crystal  symmetry  case  functional  remark  result  experiment
WZrTi2N2  Amm2, no. 38  -  DFT (r2SCAN)  -  formation enthalpy -1.10 eV/atom  -
β1-trinickel silicide  -  -  DFT (r2SCAN)  -  average Fermi velocity 1.714 10⁵ m/s; unscreened plasma energy averaged over polarisation directions 1.977 eV; orientationally averaged ρλ figure of merit 22.62 10⁻¹⁶ Ω m²  -
cubic BAs  F-43m  +1.5% uniaxial strain along [111]  HSE06@PBE  -  calculated minimum direct energy gap 3.834 eV  unstrained BAs (F-43m): smallest direct gap = 4.12 eV (298 K, ellipsometry)
NaLi5S3  Imm2  -  DFT-PBEsol  -  avg. distance from Na to its 4 NNs 2.632 angstrom  -
B2 rhodium aluminide  -  uniaxial [111] strain of -0.5%  PET-OMAD-S (machine-learned potential)  -  volume per atom 13.1 Å³/atom  -
LaOs2Si2  I4/mmm  -  DFT-PBEsol  without LO-TO splitting  maximum zone-center phonon frequency (no LO-TO splitting) 400 cm-1  -
YAu2Sn  Fm-3m, no. 225  -  PET-OMAD-S (machine-learned potential)  without LO-TO splitting  maximum zone-center phonon frequency (no LO-TO splitting) 143 cm-1  -
ScAuGe  P63mc, no. 186  (0001)-plane biaxial strain: -1.5%  DFT-PBEsol  -  out-of-plane strain normal to (0001) 1.244 %  -
NaSbF6  Fm-3m  at 2.5 GPa  DFT-PBEsol  -  lowest zone-centre optic mode frequency (negative when imaginary) -65.94 cm-1  -
Ga2AlN3  P3m1, no. 156  biaxially strained by +2% in the (0001) plane, cell otherwise fixed  DFT-PBEsol  -  calculated band gap 2.05 eV  Ga2AlN3 (alloy, P63mc): band gap = 4.09 eV (film, photoluminescence peak)
In2BPSb2  I-4m2  -  DFT-PBEsol  -  volume per atom 25.5 Å³/atom  -
epsilon-zirconium dihydride  I4/mmm, no. 139  10 GPa  DFT (r2SCAN)  -  density of electronic states g(E) within roughly 0.2 eV on either side of the Fermi level 0.169 states/eV per atom; average Fermi velocity 5.016 10⁵ m/s  -
chalcopyrite lithium aluminum telluride  -  fixed LiGaTe2 cell  DFT-PBEsol  -  calculated band gap 2.23 eV  -
Au  Fm-3m  +1% biaxial strain in the (001) plane  PET-OMat-S (machine-learned potential)  -  volume per atom 17.9 Å³/atom  unstrained Au (Fm-3m): volume = 16.96 Å³/atom (diffraction)
AlB2N2P  P3m1  +1.5% biaxial strain in the (0001) plane  DFT-PBE  -  E_strained − E_unstrained 5.768 meV per atom; average in-plane normal stress (+ tensile, − compressive) 6.256 GPa  -
WMoIrPt  Pmm2, no. 25  -  DFT (r2SCAN)  -  formation enthalpy -0.32 eV/atom  -
gamma′-TaCo3  -  -  revPBE  -  density of electronic states g(E) within roughly 0.2 eV on either side of the Fermi level 0.961 states/eV per atom; average Fermi velocity 2.601 10⁵ m/s  -
YAg  Pm-3m  -  DFT-PBEsol  -  bulk elastic modulus 76 GPa  bulk modulus = 70.1 GPa (single crystal, from measured single-crystal elastic constants)
B2AsSb  R3m, no. 160  -  DFT-PBE  -  harmonic average of the effective mass of holes over crystal directions 0.229 mₑ  -
In  I4/mmm  -  DFT (LDA)  -  ab-plane ρ × λ 6.870 10⁻¹⁶ Ω m²; product of resistivity and electron mean free path along the c direction 7.514 10⁻¹⁶ Ω m²  -
calcite (calcium carbonate)  -  -  DFT-PBE  -  calculated band gap 5.12 eV  -
body-centered cubic rubidium  -  (001)-plane biaxial strain: -1.6%  PBE+SOC  doubtful  E_strained − E_unstrained 0.531 meV per atom  -
hexagonal diamond Si  P63/mmc  +0.8% uniaxial strain along [11-20]  PET-OMAD-S (machine-learned potential)  -  average lattice thermal conductivity at 300 K 91.04 W/m·K; lattice thermal conductivity perpendicular to the c axis at 300 K 93.94 W/m·K; lattice thermal conductivity κ_L along c at 300 K 85.24 W/m·K; average κ_L at 300 K (isotopically pure) 95.24 W/m·K  unstrained Si (diamond, Fd-3m): thermal conductivity = 1.45 W/(cm K) (300 K), thermal conductivity = 1.57 W/(cm K), or 157 W/(m K)
CrB-type calcium monosilicide  -  -  optB88-vdW  doubtful  average Fermi velocity 3.516 10⁵ m/s  -